DFT results

gold monoselenide (space group C2/m, no. 12) by rev-vdW-DF2 → cell length a 8.118 Å, cell length b 3.747 Å, lattice parameter c 6.444 Å, lattice angle β 107.49 degrees [expt.: a = 8.363 Å (powder X-ray diffraction, on the paper's own axes)]
hexagonal yttrium monoaluminate by revPBE+D3 → formation energy -3.22 eV atom⁻¹ [expt.: YAlO3 (perovskite, Pnma): formation enthalpy = -1813.4 kJ/mol, or -3.7589 eV/atom (298 K)]
braunite Mn7SiO12 by r2SCAN+rVV10 → formation energy -2.28 eV atom⁻¹ [expt.: formation enthalpy = -4260 kJ/mol, or -2.2076 eV/atom (braunite, 298.15 K)]
Pt5Se4 (space group P21/c) by PBE → V/N 19.2 Å³/atom [expt.: volume = 18.35 Å³/atom (diffraction)]
beta-dibarium titanate by revPBE+D3 → V/N 17.8 Å³/atom [expt.: volume = 17.61 Å³/atom (diffraction)]
paraelectric SbSI (space group Pnma) by SCAN → V/N 31.3 Å³/atom [expt.: volume = 29.73 Å³/atom (diffraction)]
CsSbS2 (space group P2_1/c, no. 14), lattice parameters and atomic positions from r2SCAN+rVV10 by HSE06 → calculated electronic band gap 2.62 eV
delafossite AgInO2 (space group R-3m) by PBE0 → calculated direct band gap 3.26 eV [expt.: smallest direct gap = 3.0 eV (3-layer polytype, powder, diffuse reflectance)]
Tl2Te (space group C2/c) by r²SCAN → formation energy -0.37 eV atom⁻¹ [expt.: formation enthalpy = -19.2 kcal/mol (298 K)]
K3Mo10O30 (space group C2/m) by LDA → V/N 13.3 Å³/atom [expt.: volume = 14.08 Å³/atom (diffraction)]
γ-CuTi-type TiAg by SCAN → cell length a 2.901 Å, lattice parameter c 8.037 Å [expt.: a = 4.11 Å (tP4)]
chromous orthosilicate (space group Fddd, no. 70) by revPBE+D3 (remark: D3 may have made this false) → V/N 10.7 Å³/atom [expt.: volume = 10.89 Å³/atom (diffraction)]